DFT results

crystal & symmetry & method & volume per atom [A^3/atom] & expt. \\
\hline
Mg$_2$TaVO$_6$ & R3 & DFT (PBE) & 10.9 & - \\
B$_4$O$_5$F$_2$ & Cmc2$_1$ & r2SCAN meta-GGA & 8.6 & - \\
YAlSi & P-62m & r2SCAN meta-GGA & 19.5 & YAlSi (Cmcm): volume = 19.57 Å³/atom (diffraction) \\
Ca2Pt9B4 & P-6m2 & r2SCAN meta-GGA & 15.5 & - \\